Calculated properties

According to PBE, a (11-20)-oriented surface of rhombohedral BaCeO2F2 in R3m (4.1 Å thick film) has a calculated smallest direct gap of 2.151 eV.

At the PBEsol+D3(BJ) level, orthorhombic Sb2Se3 in Pnma shows a calculated smallest direct gap of 0.767 eV. As measured, it has a smallest direct gap of 1.22 eV.

According to PBE0@PBE, the (010) surface of Ga4AlAs5 in Cm (4.1 Å film) has a calculated smallest direct gap of 3.107 eV. Experiment gives Al0.2Ga0.8As (alloy, F-43m) a band gap of 1.7 eV (film, host layers of quantum well solar cell).

At the PBEsol level, a (0001)-oriented surface of β-Si3N4 (4.4 Å thick film) shows a calculated smallest direct gap of 1.395 eV. Experiment gives bulk Si3N4 (γ, spinel, Fd-3m) a band gap of 5.05 eV.

At the rev-vdW-DF2 level, monoclinic BiSb5Se2Te7 in Cm (remark: doubtful: the gap is so narrow that the bands may be crossed or inverted) shows a calculated smallest direct gap of 0.087 eV.

According to HSE06@PBE, a (001)-oriented surface of rock-salt RbCl (13.1 Å thick film) has a calculated smallest direct gap of 6.076 eV. Experiment gives bulk RbCl (Fm-3m) a band gap of 8.3 eV.

At the HSE06@PBE level, monoclinic GeSiN2O in Cc shows a calculated smallest direct gap of 5.180 eV.

According to HSE06@PBE, cuprite-type Ag2O in Pn-3m has a calculated smallest direct gap of 1.217 eV. When it is measured, the band gap is 1.2 eV (approximate value).

At the PBE level, tetragonal ordered KCl0.5Br0.5 in P4/mmm shows a calculated smallest direct gap of 4.609 eV.

At the r²SCAN+D3(BJ) level, a sheet of 3R-MoSSe in R3m (2 layers) shows a calculated smallest direct gap of 0.974 eV.

According to HSE06@PBE, a (100)-oriented surface of orthorhombic IrSbTe in Pca21 (6.4 Å thick film) has a calculated smallest direct gap of 0.898 eV.

According to HSE06, a 2D sheet of trigonal GeSSe in P3m1 (3-layer slab) (remark: doubtful: the step to a band edge, which was taken from another method's bands, may not hold here) has a calculated smallest direct gap of 1.070 eV.

According to HSE06, the (11-20) surface of wurtzite GaAs in P63mc (4.0 Å film) has a calculated smallest direct gap of 2.476 eV. Experiment gives bulk GaAs (F-43m) a band gap of 1.43 eV (bulk).

According to HSE06+D3(BJ), a (110)-oriented surface of rock-salt SrTe in Fm-3m (4.7 Å thick film) has a calculated smallest direct gap of 2.975 eV. When bulk SrTe (Fm-3m) is measured, the smallest direct gap is 3.6 eV (optical spectroscopy).

According to HSE06@PBE, a (110)-oriented surface of zinc-blende AlAs (8.1 Å thick film) has a calculated smallest direct gap of 2.338 eV. As measured, bulk AlAs (F-43m) has a smallest direct gap of 3.13 eV (Gamma-Gamma).

According to PBEsol, a (110)-oriented surface of orthorhombic Cs2TiCl4Br2 in Imm2 (6.0 Å thick film) has a calculated smallest direct gap of 1.931 eV.

According to PBE0@PBE, a slab cut parallel to the (001) plane of ZnP2 (thickness ≈ 14 Å, Sb substituted for the outermost P) has a calculated smallest direct gap of 3.141 eV.

According to PBE, a (11-20)-oriented surface of trigonal In2GaSbAs2 in P3m1 (6.6 Å thick film) has a calculated smallest direct gap of 0.699 eV.

According to r²SCAN, a (100)-oriented surface of tetragonal HfO2 (10.7 Å thick film) has a calculated smallest direct gap of 4.341 eV. In experiments on bulk HfO2 (phase not stated), the smallest direct gap is 5.9 eV.

At the PBE+D3(BJ) level, a (100)-oriented surface of orthorhombic ordered GaP0.5As0.5 in Pmn21 (4.0 Å thick film) shows a calculated smallest direct gap of 1.987 eV. As measured, GaP0.5As0.5 (alloy, F-43m) has a smallest direct gap of 2.04 eV (polycrystal, 1e+17 carriers per cm³, 300 K, electroreflectance).

At the r²SCAN level, orthorhombic ordered Hf0.5Ti0.5O2 in Pmma shows a calculated smallest direct gap of 2.661 eV.

At the PBE level, a (0001)-oriented surface of hexagonal La2O3 in P-3m1 (18.5 Å thick film) shows a calculated smallest direct gap of 4.001 eV. In the lab, La2O3 (C-form, Ia-3) shows an optical gap of 5.6 eV (film, onset of strong absorption, UV absorption edge).

According to PBE, a (010)-oriented surface of monoclinic BaPSe3 in P21/c (8.1 Å thick film) has a calculated smallest direct gap of 0.208 eV.

At the HSE06@PBE level, rhombohedral LiAuF6 in R-3 shows a calculated smallest direct gap of 4.338 eV.